Computed values

When NiAs-type NiTe (P63/mmc) is calculated with PET-OMat-S (machine-learned potential), the lowest optical phonon at the zone centre (negative if imaginary) is 97.05 cm⁻¹. When Cd3SSe2 (No. 146) (+1% biaxial strain parallel to (0001)) is calculated with Stillinger-Weber (force field), the volume is 27.1 Å³ per atom. We ran DFT (PBEsol) on ordered NiSi0.25Ge0.75 (No. 6) and found that its volume is 12.8 Å³ per atom. When CaO6SnSrZr (No. 123) is calculated with DFT (PBEsol), the density is 5.294 g/cm³, the mean distance to the nearest neighbour is 2.197 Å, the lattice constant a is 4.089 Å, the lattice constant c is 16.27 Å and the mean distance from the Ca site to its 12 nearest neighbours is 2.873 Å. When Al6NbNi2Ti3 (No. 10) is calculated with PET-OMat-S (machine-learned potential), the lowest optical phonon at the zone centre (negative if imaginary) is 80.26 cm⁻¹. When CuO6Sn2Zn (No. 146) is calculated with SevenNet-l3i5 (machine-learned potential), the volume is 11.8 Å³ per atom. We ran DFT (LDA) on a two-dimensional crystal of ordered InTe0.5Se0.5 (remark: doubtful) and found that its ionization potential is 5.42 eV. When NaNbSSe (No. 187) ([0001] axis strained uniaxially by -1.5%) is calculated with MACE-MPA-0 (machine-learned potential), the energy relative to the unstrained cell is 1.443 meV/atom and the uniaxial stress, positive in tension is -1.581 GPa. When Sn2Mo2SSe7 (P3m1) (+1.6% biaxial strain in the (11-20) plane, other dimensions held) is calculated with DFT (LDA), the density of states within about 0.4 eV of the Fermi level is 0.380 states/eV per atom. We ran DFT (PBE) on Hf2MoSi2Ti (No. 11) (-1.2% biaxial strain parallel to (010)) and found that its net magnetic moment is 0.10 μB per atom. We ran DFT (PBE) on C7GeSi8 (No. 6) ([001] axis strained uniaxially by +1.5%) and found that its volume is 11.6 Å³ per atom. When BiN4Sc3 (No. 12) (constrained to the YSc3N4 lattice) is calculated with DFT (PBEsol), the mean distance to the nearest neighbour is 2.197 Å and the mean distance from the Bi site to its 6 nearest neighbours is 2.428 Å. When rutile palladium dioxide (at 2 GPa) is calculated with DFT (r2SCAN), the density of states within about 0.2 eV of the Fermi level is 0.693 states/eV per atom. We ran SevenNet-0 (machine-learned potential) on Al2InO6Sc (No. 146) (+1% biaxial strain parallel to (10-10)) and found that its volume is 10.4 Å³ per atom. We ran DFT (PBEsol) on NiSb2Tl (No. 115) and found that its lowest optical phonon at the zone centre (negative if imaginary) is 46.95 cm⁻¹. When Au10SnBi (C2) is calculated with DFT (PBEsol), the density of states within about 0.4 eV of the Fermi level is 0.307 states/eV per atom. When ordered Mg0.4Zn0.6O (No. 44) is calculated with rigid-ion Morse (force field), the volume is 11.8 Å³ per atom. When Al3As4In2N (No. 160) is calculated with BLYP, the theoretical band gap is 0.00 eV. We ran DFT (r2SCAN) on SbAlPAs (P3m1) and found that its density of states within about 0.4 eV of the Fermi level is 0.306 states/eV per atom. When HgSe2Sn (No. 166) is calculated with DFT (PBE), the density of states within about 0.2 eV of the Fermi level is 0.405 states/eV per atom and the mean Fermi velocity is 6.346 10⁵ m/s. We ran HSE06@PBE on MgO3Zn2 (No. 146) and found that its theoretical band gap is 3.31 eV. When MgO3Zn2 (alloy, P63mc) is measured, the band gap is 3.99 eV (film, optical transmission). When orthorhombic barium orthosilicate (No. 62) is calculated with vdW-DF-cx (remark: doubtful: it includes the strain energy of another functional's geometry), the formation energy is -3.31 eV per atom. Experiment gives Ba2SiO4 (Pnma) a formation enthalpy of -2272.3 kJ/mol, or -3.3644 eV/atom (orthorhombic, 298 K). We ran DFT (PBE) on Ba2ScTaO6 (Pmm2) and found that its hole mass (harmonic mean over directions) is 1.675 m_e. We ran DFT (PBE) on tin tetrafluoride (No. 139) and found that its theoretical smallest direct gap is 3.417 eV. We ran hybrid DFT (HSE06) on BrCl2Cs3 (No. 71) ([100] axis strained uniaxially by -1.2%) and found that its theoretical smallest direct gap is 5.816 eV. We ran Stillinger-Weber (force field) on ordered Cd0.625Zn0.375S (No. 8) (remark: without LO-TO splitting) and found that its highest zone-center phonon frequency is 439 cm⁻¹. We ran DFT (r2SCAN) on TiGeSi (F222) and found that its theoretical band gap is 0.00 eV. When IPPd2Sb2 (No. 4) is calculated with vdW-DF, the density of states within about 0.4 eV of the Fermi level is 0.433 states/eV per atom. We ran TPSS on CoNi2Pt3Si3 (No. 119) and found that its density of states within about 0.2 eV of the Fermi level is 0.725 states/eV per atom, its spin polarisation near the Fermi level is -11.66 % and its largest spin moment on one atom is 0.588 μB. We ran DFT (PBEsol) on MgCNi3 (Pm-3m) and found that its lowest optical phonon at the zone centre (negative if imaginary) is 137.5 cm⁻¹. When RbLaCuO3 (Imm2) (at 2 GPa) is calculated with revTPSS, the density of states within about 0.2 eV of the Fermi level is 0.148 states/eV per atom. We ran DFT (r2SCAN) on HfO7Sr3Ti (No. 107) (+1.2% biaxial strain parallel to (001)) and found that its theoretical band gap is 2.23 eV.